Simulation summary

| Compound | Symmetry | System | Theory | Calculated direct band gap [eV] | lab value |
|---|---|---|---|---|---|
| Ge₃H | - | two-dimensional crystal, chlorine replacing the outermost hydrogen | HSE06 | 1.004 | - |
| LaYSc₂O₆ | Cm | - | PBEsol | 3.444 | - |
| WSeTe | P6₃mc | two-dimensional crystal, 2 ML | HSEsol | 1.439 | - |
| SrMg2N2 | P-3m1 | - | PBE | 1.728 | - |
| YNbO4 | P2/c | (001) surface, 7.9 Å film | HSE06@PBE | 5.706 | bulk YNbO4 (C2/c): optical gap 4.4 eV (luminescence excitation spectrum) |
| ZnSnO3 | C2/m | - | HSE06@PBE | 3.266 | ZnSnO3 (R-3): band gap 3.7 eV (powder, optical absorption) |
| ordered W₀.₅Mo₀.₅O₂ | Cm | two-dimensional crystal, 2 ML | r2SCAN | 1.767 | - |
| WMoSTe3 | Cm | sheet, 3 layers | LDA | 0.526 | - |
| monoclinic HfO2 | P21/c | (010) surface, 10.3 Å film | HSE06@PBE | 3.292 | bulk HfO2 (monoclinic, P21/c): smallest direct gap 5.61 eV (powder, 300 K, diffuse reflectance) |
| SnPtSSe₃ | Pm | two-dimensional crystal, number of layers: 1 | PBE | 1.212 | - |
| ordered Sn₀.₅Ge₀.₅Se (11-20) | R3m | film 8.2 angstroms in thickness | optB88-vdW | 0.982 | - |
| WSTe | R3m | - | HSE06@PBE | 1.944 | - |